- CaCu5-type LaNi5 (space group P6/mmm), at 4 GPa: LDA (remark: doubtful) volume 12.9 Å^3/atom [measured: LaNi5 (P6/mmm) at ambient pressure: volume = 14.42 Å³/atom (diffraction)]
- TaTi₃Si₄ (space group Pmmm), at 1.5 GPa: r2SCAN cell length a 3.568 Å, lattice parameter b 4.349 Å, lattice parameter c 7.544 Å, crystallographic density D_x 6.197 g/cc, average nearest-neighbor distance 2.590 Å, shortest center-to-vertex distance in the Ta coordination polyhedron 2.620 Å
- Ge₂SeCTe₅ (space group P3m1): PBE (remark: doubtful: it includes the strain energy of another functional's geometry) formation energy per atom 0.48 eV per atom
- LaLu₃O₆ (space group P3m1): PBE (remark: doubtful: it includes the strain energy of another functional's geometry) formation energy per atom -3.38 eV per atom
- Zn₃SeTe₂ (space group P3̄m1): PBEsol DOS within ~0.2 eV of E_F 0.417 states/eV per atom
- A15 Nb₃Ga: PBE volume 17.4 Å^3/atom [measured: volume = 17.21 Å³/atom (diffraction)]
- LaMg₂Al₃ (space group P6/mmm): MACE-MPA-0 (machine-learned potential) (remark: without LO-TO splitting) ω_max(Γ) 357 cm-1
- NaLiS₂ (space group P6₃/mmc), +3% biaxial strain in the (0001) plane, other dimensions held: PBEsol theoretical direct band gap 1.012 eV
- CsTaS₃ (space group P6₃mc), -1% biaxial strain in the (0001) plane: r2SCAN theoretical direct band gap 0.659 eV
- HfLiTeSe (space group R3m), at 8 GPa: PBEsol cell length a 3.665 Å, lattice parameter c 19.61 Å, crystallographic density D_x 8.561 g/cc, average nearest-neighbor distance 2.597 Å
- MoRu₂Ir₂Al₄ (space group P3m1), +3% uniaxial strain along [0001]: r2SCAN DOS within ~0.2 eV of E_F 0.631 states/eV per atom
- In₃GaTe₄, 2D sheet, +3% biaxial strain in its plane: PBE+D3(BJ) CBM depth below vacuum 4.48 eV
- La₃In₄Ge (space group I4/mcm), -0.75% biaxial strain in the (110) plane: CHGNet 0.3.0 (machine-learned potential) volume 28.6 Å^3/atom
- AlB2-type titanium diboride: LDA bulk modulus K 280 GPa [measured: bulk modulus = 244 GPa]
- CuSnF₆ (space group P1̄): PBEsol volume 13.6 Å^3/atom [measured: volume = 13.44 Å³/atom (diffraction)]
- SnSi₅ (space group P2/m): PBE cell length a 5.651 Å, lattice parameter b 3.994 Å, lattice parameter c 12.01 Å, crystallographic density D_x 3.176 g/cc, average nearest-neighbor distance 2.407 Å, angle β between the conventional lattice vectors a and c 90.20 degrees
- CoNiSi₂ (space group Pmn2₁), +3% biaxial strain in the (100) plane: PBEsol volume 11.7 Å^3/atom
- Ba₂SrTi₃O₉ (space group P4/mmm), +1% uniaxial strain along [001]: r2SCAN strain energy E_s 1.014 meV/atom, applied uniaxial stress (σ > 0 for tension) 2.562 GPa
- Al4PAs2Sb (space group Pmm2), +1% biaxial strain in the (001) plane: PBEsol volume 23.9 Å^3/atom
- Mg₂CoZnO₄ (space group P4mm): MACE-MPA-0 (machine-learned potential) (remark: not the ground state; without LO-TO splitting) ω_max(Γ) 494 cm-1
- CoNiGeSi (space group Pm): PET-OMat-S (machine-learned potential) G_VRH 61.43 GPa, Hill-averaged Young's modulus 163.3 GPa
- GeSiO₄ (space group P2₁), -0.8% uniaxial strain along [001]: RPBE+D3 hole eff. mass (directional harmonic avg.) 2.678 m_e
- SnGeSeTe, 2D sheet, -0.8% uniaxial strain along a shortest lattice vector: LDA (remark: doubtful) CBM depth below vacuum 3.68 eV
- GeSe (germanium(II) selenide), 2D sheet, +1.5% biaxial strain in its plane: PBEsol frequency of the lowest Γ-point optical mode (negative values denote imaginary frequencies) 70.79 cm-1
- Co₂AlGa (space group Fm3̄m), on the lattice of Co2MnGa: LDA net magnetization 0.00 μB per atom
- SnGeSi₂O₈ (space group P1), +2.4% biaxial strain in the (001) plane, other dimensions held: PBEsol electron effective mass 0.65 m_e
- Pb₂HfRuO₆ (space group P4/mmm), at 6 GPa: HSE06 theoretical bandgap 0.00 eV
- ZrPtSi (space group F4̄3m), -1% biaxial strain in the (001) plane: LDA frequency of the lowest Γ-point optical mode (negative values denote imaginary frequencies) 220.7 cm-1
- AuO2F6 (space group P-1), +1.5% biaxial strain in the (001) plane: r2SCAN+D3(BJ) strain energy E_s 0.020 meV/atom, average of the two in-plane principal stresses (tension taken as positive) 0.526 GPa
- Hg5Se4Te (space group I-4m2), -1% uniaxial strain along [001]: LDA volume 29.2 Å^3/atom
- InBSb₂ (space group R3): PBE+D3(BJ) DOS within ~0.4 eV of E_F 0.421 states/eV per atom
- Ti₂NbVO₈ (space group Cm), +2% biaxial strain in the (001) plane: r2SCAN net magnetization 0.17 μB per atom